Calculated properties

Crystal & Space group & Case & Functional & Remark & Result & experimental value \\
\hline
Co1 Rh2 Si1 & No. 139 & - & PET-OMat-S (machine-learned potential) & without LO-TO splitting & top zone-centre optical mode 277 cm^-1 & - \\
Cu1 I5 Na4 & No. 166 & - & HSE06 hybrid DFT & - & theoretical density 4.138 g/cm³; nearest-neighbor distance averaged over all atoms 3.141 angstrom; lattice parameter along the a axis 4.448 angstrom; lattice constant c 55.50 angstrom; avg. NN distance at the Cu site (6 neighbors) 2.988 angstrom & - \\
La1 O4 Ta1 & No. 36 & - & DFT (PBEsol) & - & theoretical density 7.875 g/cm³; nearest-neighbor distance averaged over all atoms 2.018 angstrom; lattice parameter along the a axis 3.941 angstrom; cell length b 14.66 angstrom; lattice constant c 5.602 angstrom; shortest interatomic distance involving Ta 1.902 angstrom & a = 3.948, b = 14.688, c = 5.679 Å (diffraction, on the paper's own axes) \\
Ga1 O4 V1 & No. 65 & - & RPA@r2SCAN & - & E_form -2.12 eV per atom & - \\
MnRu2PtNi4 & P4/mmm & - & r2SCAN meta-GGA & doubtful & C44 113.6 GPa; Poisson's ratio (Hill) 0.307; polycrystalline P-wave velocity 5.122 km/s; S-wave velocity of the polycrystalline material 2.702 km/s; Debye temperature from elastic wave velocities 385.9 K & - \\
ordered Ta0.5Nb0.5VGe0.5Si0.5 & No. 6 & - & PET-OMat-S (machine-learned potential) & - & incompressibility 186 GPa & - \\
Cu2 O3 Sr1 & No. 65 & +1.2% shear deformation between [001] and [010] & PBEsol+DMFT & - & largest persistent d-electron local moment in the paramagnet 0.796 μB; largest instantaneous d-electron local moment 0.921 μB & - \\
ordered Cs0.5Rb0.5LaO2 & No. 187 & uniaxial strain ε = -3% along [1-100] & HSE06 hybrid DFT & - & volume per atom 20.1 Å^3/atom & - \\
Ni1 Pd2 Sn1 & No. 123 & - & HSE06 hybrid DFT & - & density of states within about 0.2 eV of the Fermi energy 0.313 states/eV per atom; average electron speed at the Fermi level 2.784 10⁵ m/s & - \\
Br6 K1 Mo1 & No. 166 & - & HSE06 hybrid DFT & doubtful: it relaxed to a cell whose proportions differ from the given one's by over 8% & maximum site-projected spin moment 0.907 μB & - \\
Li2 O3 Ru1 & No. 12 & - & MACE-MPA-0 (machine-learned potential) & doubtful: it relaxed to a cell whose proportions differ from the given one's by over 8% & E_form -1.64 eV per atom & - \\
Al6 Co1 Cu2 Ir1 & No. 164 & P-3m1 ordered phase, 33% dissimilar pairs & MACE-MPA-0 (machine-learned potential) & - & Hill-averaged shear modulus GH 76.94 GPa; Young's modulus E in the Hill approximation 194.0 GPa; highest Γ-point phonon frequency of the simulation cell 370.8 cm^-1; energy relative to the ordered P3m1 structure -0.343 meV atom⁻¹; Poisson's ratio (Hill) 0.261; polycrystalline P-wave velocity 6.265 km/s & - \\
Ir3 Sc4 & No. 166 & uniaxial strain ε = +1% along [11-20] & DFT (PBEsol) & - & density of states within about 0.2 eV of the Fermi energy 0.578 states/eV per atom; strain energy per atom 0.792 meV atom⁻¹; axial stress under uniaxial loading (tensile positive) 1.359 GPa & - \\
B1 Bi1 O1 V1 & No. 129 & - & TM & - & calculated bandgap energy 0.00 eV & - \\
Hf5C4As & Immm & - & MACE-MPA-0 (machine-learned potential) & - & incompressibility 203 GPa & - \\
Nb5 Zr4 & No. 164 & - & DFT (PBEsol) & without LO-TO splitting & top zone-centre optical mode 206 cm^-1 & - \\
C6 Si3 Ta2 Ti1 & No. 156 & +2% equibiaxial strain in (11-20) & HSEsol & - & volume per atom 12.2 Å^3/atom & - \\
Hg7 Se6 Te1 & No. 160 & at 1 gigapascals & HSE06 hybrid DFT & - & calculated bandgap energy 0.00 eV & - \\
Ho1 Po1 & No. 139 & +1% equibiaxial strain in (001) & MS-PBEl & - & magnetic moment per atom 0.00 Bohr magnetons per atom & - \\
C2N2S2Se & Pnma & - & rVV10 & - & directional harmonic mean hole mass ⟨1/mh*⟩⁻¹ 2.270 m₀ & - \\
Al1 Ga1 Mn2 N1 & No. 123 & - & MACE-MPA-0 (machine-learned potential) & - & Hill-averaged shear modulus GH 87.40 GPa; Young's modulus E in the Hill approximation 217.3 GPa; C11 220.3 GPa; C12 60.94 GPa; C13 97.01 GPa; C33 373.3 GPa & - \\
F2 H1 Tl1 & No. 166 & - & HSE06 hybrid DFT & - & calculated Eg^dir 5.707 eV; directional harmonic mean hole mass ⟨1/mh*⟩⁻¹ 3.187 m₀; Hill-averaged shear modulus GH 3.51 GPa; Young's modulus E in the Hill approximation 9.97 GPa; Poisson's ratio (Hill) 0.420; polycrystalline P-wave velocity 2.258 km/s & - \\
Ag1 Se3 Sr1 Y1 & No. 63 & +0.5% equibiaxial strain in (100) & r2SCAN meta-GGA & - & lattice parameter along the a axis 4.172 angstrom; cell length b 13.89 angstrom; lattice constant c 10.76 angstrom; theoretical density 5.553 g/cm³; nearest-neighbor distance averaged over all atoms 2.745 angstrom; smallest first-neighbour distance of yttrium 2.911 angstrom & - \\
SrNb2O6 & P-31m & -0.8% biaxial strain in the (0001) plane & mBJ & - & calculated bandgap energy 4.73 eV & unstrained SrNb2O6 (P21/c): band gap 4.18 eV (powder, UV-vis diffuse reflectance absorption edge) \\
Pt8Cu & I4/mmm & - & GFN1-xTB (tight binding) & without LO-TO splitting & top zone-centre optical mode 141 cm^-1 & - \\
O2 Se1 & No. 41 & - & LDA+SOC & - & CBM effective mass 1.30 m₀ & - \\
AgAlS2 & P-4m2 & - & DFT (PBEsol) & - & volume per atom 20.7 Å^3/atom & AgAlS2 (P3m1): volume 18.14 Å³/atom (diffraction) \\
Ca1 O4 Sc2 & No. 62 & under uniaxial strain of +4.5% in the [010] direction, other dimensions fixed & r2SCAN meta-GGA & - & nearest-neighbor distance averaged over all atoms 2.157 angstrom; smallest first-neighbour distance of calcium 2.465 angstrom; largest Ca–ligand distance in the first coordination shell 2.670 angstrom & - \\
Co2 Ni1 Ru1 Si2 & No. 156 & - & DFT (PBEsol) & - & lattice parameter along the a axis 3.948 angstrom; lattice constant c 4.905 angstrom; theoretical density 8.373 g/cm³; nearest-neighbor distance averaged over all atoms 2.356 angstrom & - \\
YZn2SbO6 & R3 & - & HSE06 hybrid DFT & - & calculated bandgap energy 4.15 eV & - \\
As1 Cs1 Na1 Rb1 & No. 186 & - & r2SCAN meta-GGA & - & volume per atom 38.4 Å^3/atom & - \\
CaZrN2O8 & P-3 & - & DFT (PBEsol) & - & min. optical phonon freq. at Γ (imag. as negative) -70.35 cm^-1; mean high-frequency relative permittivity 3.941; mean long-wavelength refractive index 1.985; Δn (ne − no) 0.024 & - \\